Computed values

Task: estimate the LAK result for WC-type VN.
Answer: volume 9 Å³ per atom
Experiment gives VN (Fm-3m) a volume of 8.77 Å³/atom (diffraction).